Compound  Symmetry  System  Method  Mean lattice thermal conductivity at 300 K [W/(m K)]  Lattice thermal conductivity across the c axis at 300 K [W/(m K)]  Lattice thermal conductivity along the c axis at 300 K [W/(m K)]  Mean lattice thermal conductivity at 300 K with a single isotope of each element [W/(m K)]  measured
gallium nitride  -  -  r2SCAN  232.8  235.2  228.1  318.4  thermal conductivity 230 W/(m K) (295 K), thermal conductivity 2 W/(cm K) (single crystal, 1e+18 carriers per cm³, in the basal plane, 298 K, n-type, laser flash), thermal conductivity 225 W/(m K) (wurtzite, along c, low defect density, natural isotopes)
ZnGa2SiN4  I-42m  -  PET-MAD-S 1.6+D3(BJ) (machine-learned potential)  76.90  78.20  74.30  84.44  -
CdZn5Se6  P-4m2  -  PET-OMat-S (machine-learned potential)  7.379  8.141  5.856  7.633  CdZn5Se6 (alloy, F-43m): thermal conductivity 3.946 W/(m K) (295 K, photopyroelectric diffusivity and effusivity)
MgZn<sub>2</sub>S<sub>2</sub>Se  P3m1  biaxially strained by +1% in the (0001) plane  PET-OMat-S (machine-learned potential)  11.19  12.41  8.768  11.68  -
MgZnTe<sub>2</sub>  P-4m2  +1.2% uniaxial deformation along [001]  r2SCAN  12.63  13.09  11.71  13.15  -
3R-WSe2  R3m  -  PET-OMat-S+D3(BJ) (machine-learned potential)  36.57  53.69  2.316  39.52  WSe2 (P63/mmc): thermal conductivity 40 W/(m K) (in the basal plane, 295 K, time-domain thermoreflectance), thermal conductivity 2.45 W/(m K) (along c, 295 K, time-domain thermoreflectance); WSe2 (phase not stated): thermal conductivity 40 W/(m K) (in the basal plane, 298 K, two-dimensional sample)
Mg<sub>2</sub>ZnO<sub>3</sub>  P3m1  -  r2SCAN  35.01  43.88  17.26  37.81  -
AlB<sub>2</sub>N<sub>3</sub>  P6<sub>3</sub>mc  biaxially strained by -0.5% in the (0001) plane  PET-OMat-S (machine-learned potential)  91.39  102.7  68.73  96.54  -